Calculated properties

Fe-Ir-Mn compound FeIrMn₂ [Fm3̄m, cubic], +0.5% uniaxial strain parallel to [001]; MS2; net spin moment: 1.8 μB per atom
tetragonal ZnV₂O₄; PBE; V/N: 11 Å3/atom; vs experiment: ZnV2O4 (Fd-3m): volume 10.62 Å³/atom (diffraction)
cubic BaTiO₃, +1.8% shear, axes [001] and [110]; GW (G0W0 from PBE); computed band gap: 3.0 eV; vs experiment: unstrained BaTiO3 (Pm-3m): band gap 3.41 eV (thermal gap from high-temperature equilibrium conductivity (above 600 C), conductivity minimum vs PO2)
Pb₂Si₂CGe₃ [Amm2, orthorhombic]; PET-OMat-S (machine-learned potential); V/N: 24 Å3/atom
SnGeSi₃ [R3m, rhombohedral]; MACE-MPA-0 (machine-learned potential); bulk modulus K: 73 GPa
W-Mo compound W₄Mo₃ [Fmmm, orthorhombic], +0.5% (001) biaxial strain; PET-OMat-S (machine-learned potential); V/N: 16 Å3/atom
Mg2SSe [R3m]; CHGNet 0.3.0+D3(BJ) (machine-learned potential); V/N: 24 Å3/atom
GeSb2Se4 [R3m]; PBE (remark: doubtful: the gap is so narrow that the bands may be inverted); hole effective mass (harmonic mean over directions): 0.148 mₑ
InScO₃ (indium scandium oxide) [P6₃/mmc, hexagonal], +1% (0001) biaxial strain; r2SCAN; computed lowest direct band-gap energy E_dir: 2.858 eV
SnPBr [P3m1, trigonal]; HSE06@PBE; computed lowest direct band-gap energy E_dir: 1.782 eV
SnMgO2 [P21/m]; r2SCAN+rVV10; formation enthalpy: -2.0 eV atom⁻¹
SnCdSe2, sheet; PBEsol (remark: doubtful); conduction band minimum below the vacuum level: 4.0 eV